Compound & Space group & System & Method & Remark & E$_{vac}$ − E$_{F}$ [eV] & expt. \\
\hline
YNi$_{2}$Si$_{2}$ & I4/mmm & (100) surface, 7.8 Å thick & DFT (PBE) & - & 4.3 & - \\
TiVCN & P4/mmm & (110) surface, 8.3 Å thick & DFT (PBEsol) & - & 3.7 & - \\
TaWS2Se2 & Pm & sheet, 1 layer & DFT (PBE) & doubtful & 5.5 & - \\
SrAl$_{4}$ & I4/mmm & (100) surface, 11.0 Å thick & DFT (PBEsol) & - & 3.7 & SrAl4 (body-centred tetragonal, I4/mmm): work function 3.05 eV (film, (001) face, UPS secondary electron cutoff) \\
delafossite PdCoO$_{2}$ & - & (10$\bar{1}$0) surface, 6.6 Å thick & DFT (PBE) & - & 5.0 & PdCoO2 (R-3m): work function 7.8 eV (single crystal, (0001) face, scanning tunnelling microscopy) \\
B19 WIr & - & (100) surface, 8.9 Å thick & DFT (r2SCAN) & - & 5.0 & - \\
calcium hexaboride & Pm$\bar{3}$m & (110) surface, 14.7 Å thick & hybrid DFT (HSE06) & - & 5.1 & CaB6 (Pm-3m): work function 2.86 eV (thermionic emission) \\
Ba$_{3}$LaAs$_{2}$ & Immm & (100) surface, 7.0 Å thick & DFT (r2SCAN) & - & 2.4 & - \\
WMo & P2$_{1}$/m & (001) surface, 5.1 Å thick & DFT (r2SCAN) & - & 4.3 & - \\
V$_{2}$MnCoSb$_{2}$ & R3m & (11$\bar{2}$0) surface, 4.1 Å thick & DFT (PBE) & doubtful & 4.2 & - \\
NiAgIn & P3m1 & (11$\bar{2}$0) surface, 6.6 Å thick & DFT (PBEsol) & - & 4.6 & - \\
VNbS4 & Cmmm & (010) surface, 8.3 Å film & vdW-DF-cx & - & 5.4 & - \\
YCI & - & sheet & DFT (PBEsol) & - & 4.4 & - \\
magnesium oxide & - & (0001) thin film, ~11 Å thick, outermost Mg replaced by Ni & MS2 & - & 4.3 & - \\
Zr$_{3}$C$_{2}$N & P$\bar{3}$1m & (10$\bar{1}$0) surface, 9.7 Å thick & DFT (r2SCAN) & - & 3.3 & - \\
6R-CaSi2 & R-3m & (11-20) surface, 9.7 Å film & DFT (r2SCAN) & - & 3.7 & - \\
AgCu$_{2}$Sn & - & (100) thin film, slab thickness of about 9 Å, surface indexed in the ordered cell & DFT (PBE) & - & 4.5 & - \\
YScInN$_{3}$ & Imm2 & (100) surface, 10.0 Å thick & PBE+rVV10L & - & 3.9 & - \\
NbSSe & - & 2D form & DFT (PBEsol) & doubtful & 5.7 & - \\
gallium(III) telluride & R$\bar{3}$m & (11$\bar{2}$0) surface, 6.1 Å thick & RPBE & - & 4.6 & - \\
PdTe2 & - & (10-10) film, about 10 Å thick, with S for the outermost Te & DFT (r2SCAN) & - & 5.6 & - \\
titanium(III) oxychloride & Pmmn & 2D form, N = 2 layers & DFT-LDA & - & 5.4 & - \\
NiFe & R-3m & (11-20) surface, 8.8 Å film & PW91 & - & 4.3 & - \\
IrSn4 & Ccce & (110) surface, 8.5 Å film & DFT (PBE) & - & 4.2 & - \\